compound & space group & functional & formation energy from the elements [eV/atom] & measured \\
\hline
ClF & P21/c & r2SCAN+rVV10 & -0.49 & - \\
LaAlSi₂ & P3̄m1, No. 164 & r2SCAN+rVV10 & -0.57 & - \\
Zr₂MoTc₃ & R3̄m, No. 166 & r2SCAN meta-GGA & -0.29 & - \\
CsNaLi3Cl5 & Pm & r2SCAN meta-GGA & -2.09 & - \\
RbInBr₂ & P4/mmm, No. 123 & r2SCAN+rVV10 & -1.32 & - \\
hexagonal titanium diboride & - & r2SCAN meta-GGA & -1.11 & formation enthalpy -323.9 kJ/mol \\
MgNi₆CuN₂ & Fm3̄m, No. 225 & r2SCAN meta-GGA & -0.10 & - \\
KLi₂Br₃ & Cmc2₁, No. 36 & r2SCAN meta-GGA & -1.80 & - \\
NaSbSe2 & Pm & r2SCAN meta-GGA & -0.74 & - \\
Tm₃ScNi₈Sn₄ & Pmm2, No. 25 & r2SCAN meta-GGA & -0.54 & - \\
La₃Hg₄Ge & I4/mcm, No. 140 & r2SCAN meta-GGA & -0.65 & - \\
Na₂VO₂N & Cmc2₁, No. 36 & r2SCAN+rVV10 & -1.89 & - \\
Pb₂DyNbO₆ & R3, No. 146 & r2SCAN meta-GGA & -2.53 & - \\
CsPtBr₃ & C2/m, No. 12 & r2SCAN+rVV10 & -0.99 & - \\
Pb2IBr2Cl & Pmc21 & r2SCAN+rVV10 & -1.07 & - \\
PdO₂ (palladium(IV) oxide) & Pnnm, No. 58 & r2SCAN+rVV10 & -0.51 & - \\
K2NaInSb2 & Cmce & r2SCAN+rVV10 & -0.62 & - \\
Ba₂HfNbN₄ & P4mm, No. 99 & r2SCAN meta-GGA & -1.35 & - \\
CsPO3 & Pnma & r2SCAN+rVV10 & -2.48 & CsPO3 (P21/c): formation enthalpy -1241 kJ/mol (298.15 K, National Bureau of Standards evaluation) \\
KNa3In4O8 & R-3m & r2SCAN meta-GGA & -1.82 & - \\
NaTl₂VO₄ & Imm2, No. 44 & r2SCAN meta-GGA & -1.86 & - \\
Cs₂KLi₃Sb₂ & R3m, No. 160 & r2SCAN meta-GGA & -0.63 & - \\
cotunnite-type calcium dichloride & Pnma, No. 62 & r2SCAN+rVV10 & -2.78 & CaCl2 (Pnnm): formation enthalpy -795.8 kJ/mol \\
K₂TiH₆ & P6̄2m, No. 189 & r2SCAN+rVV10 & -0.34 & - \\